DFT results

GGA-PBEsol run on ordered NiP0.5As0.5 in No. 187, (0001)-plane biaxial strain: +3% finished: volume = 13.5 Å³ per atom
GGA-PBE run on B2NP in No. 160 (remark: doubtful: the gap is so narrow that the bands may be inverted) finished: mean electron mass = 0.41 electron masses
GGA-PBE run on BInSb2 in No. 160 finished: density = 5.736 g/cm³, mean distance to the nearest neighbour = 2.452 Å, lattice constant a = 4.149 Å, lattice constant c = 21.51 Å, mean distance from the B site to its 4 nearest neighbours = 2.437 Å
PET-OMAD-S+D3(BJ) (machine-learned potential) run on SiO2 in Fd-3m, +2.4% uniaxial strain along [111], other dimensions held finished: energy relative to the unstrained cell = 7.536 meV/atom, uniaxial stress, positive in tension = 5.844 GPa
GGA-PBEsol run on O4TaV in No. 65 (remark: not the ground state) finished: volume = 10.8 Å³ per atom
SevenNet-0 (machine-learned potential) run on Ba2OTe in R-3m finished: energy of formation = -2.03 eV per atom
GGA-PBE run on L10 NiPt in P4/mmm finished: net moment = 0.56 μB per atom [experiment: Ni0.5Pt0.5 (alloy, Fm-3m): saturation moment per atom = 0.22 μB (average moment per atom)]
GGA-PBEsol run on 1T-NbS2 in No. 164 finished: density of states within about 0.2 eV of the Fermi level = 0.541 states/eV per atom, mean Fermi velocity = 4.871 10⁵ m/s
GLLB-SC run on Cd3ZnTe4 in Cm, -1.5% biaxial strain in the (001) plane finished: mean electron mass = 0.09 electron masses
GGA-PBEsol run on MnP-type NiSi in No. 62 finished: volume = 11.8 Å³ per atom [experiment: volume = 12.15 Å³/atom (diffraction)]
GGA-PBEsol run on NiRu5Ti4 in No. 123, (110)-plane biaxial strain: -1% finished: lattice constant a = 3.050 Å, lattice constant c = 14.60 Å, density = 9.239 g/cm³, mean distance to the nearest neighbour = 2.568 Å, shortest distance from Ru to its first shell of neighbours = 2.520 Å, longest distance from Ru to its first shell of neighbours = 3.050 Å
GGA-PBE run on ordered Hf2TiSi0.5Ge0.5O8 in No. 115 finished: computed band gap = 3.76 eV